First-principles data

## IrGe in P2$_{1}$3
optB88-vdW results
formation energy from the elements: 0.04 eV/atom
measured: IrGe (Pnma): formation enthalpy -66.2 kJ/mol (by direct synthesis calorimetry)

## strontium oxide in P6$_{3}$/mmc, started as P63/mmc
r2SCAN results
volume per atom: 20.3 Å³ per atom
measured: SrO (Fm-3m): volume 17.01 Å³/atom (diffraction)

## La$_{3}$Zn$_{2}$ in I4/mmm
PBEsol results
volume per atom: 26.8 Å³ per atom

## Na$_{2}$TlNbO$_{4}$ in I$\bar{4}$2m, -3% biaxial strain in the (001) plane, other dimensions held
PBEsol results
lowest zone-centre optic mode frequency (negative when imaginary): 40.85 cm-1
average high-frequency dielectric constant: 4.083
polarization-averaged long-wavelength refractive index: 2.021
birefringence Δn (n$_{e}$ − n$_{o}$): -0.049

## Zr$_{6}$AuSn in Pm$\bar{3}$
N12 results
formation energy from the elements: -0.39 eV/atom

## two-layer pseudowollastonite (calcium metasilicate), +1.2% uniaxial strain along [001]
r2SCAN results
remark: without LO-TO splitting
highest Γ-point phonon frequency: 1167 cm-1

## ordered In$_{1.5}$Al$_{0.5}$O$_{3}$ in R$\bar{3}$
PBE0 results
volume per atom: 11.8 Å³ per atom

## Cd$_{2}$AsI in I$\bar{4}$2d, at 1 GPa
SevenNet-0 (machine-learned potential) results
remark: without LO-TO splitting
highest Γ-point phonon frequency: 222 cm-1

## Sc2RuNi in Fm-3m
PET-OMAD-S (machine-learned potential) results
incompressibility: 128 GPa

## CuZn$_{2}$GaTe$_{4}$ in I$\bar{4}$2m, +1.6% biaxial strain in the (100) plane, other dimensions held
MACE-MPA-0 (machine-learned potential) results
remark: without LO-TO splitting
highest Γ-point phonon frequency: 176 cm-1

## NiSnO3 in R-3
rigid-ion Morse (force field) results
lowest zone-centre optic mode frequency (negative when imaginary): 147.1 cm-1

## FeIr2Cd3 in P4/mmm
HISS results
remark: not the ground state
volume per atom: 16.6 Å³ per atom

## Zn4Se3Te in Cm
PBEsol results
volume per atom: 23.7 Å³ per atom

## Ca$_{3}$PdAs$_{4}$ in Immm
LDA results
remark: doubtful
electronic density of states near the Fermi level (within about 0.2 eV): 0.295 states/eV per atom

## GaBNAs in P$\bar{6}$m2, -1% biaxial strain in the (0001) plane
r2SCAN+D3(BJ) results
elastic strain energy: 5.941 meV/atom
average in-plane stress (tensile positive): -5.821 GPa

## ordered In$_{0.5}$Ga$_{0.5}$As$_{0.25}$P$_{0.5}$Sb$_{0.25}$ in P2, +2% biaxial strain in the (100) plane
HSE06 results
computed E$_{g}$ (direct): 0.414 eV